Simulation summary

In$_{3}$PAsSb in #156 by PET-MAD-S 1.6+D3(BJ) (machine-learned potential) → volume 29 Å³ per atom
NbSeTe in #186 by rev-vdW-DF2 → volume 25 Å³ per atom
SnZrHf$_{2}$O$_{8}$ in #1 by DFT-PBE → volume 12 Å³ per atom
Zn$_{2}$CdO$_{3}$ in #8 by DFT-PBE → volume 14 Å³ per atom
beta-anhydrous magnesium chloride by PBE+D3(BJ) → volume 22 Å³ per atom [measured: volume 22.68 Å³/atom (diffraction)]
CrMoO$_{4}$ in #65 by DFT-PBE (remark: not the ground state) → volume 11 Å³ per atom
jadeite (NaAlSi2O6) in C2/c by DFT-PBE → volume 10 Å³ per atom [measured: volume 10.03 Å³/atom (96 K, diffraction)]
SnSi$_{5}$Ge$_{6}$ in #6 by PET-MAD-S 1.6 (machine-learned potential) → volume 22 Å³ per atom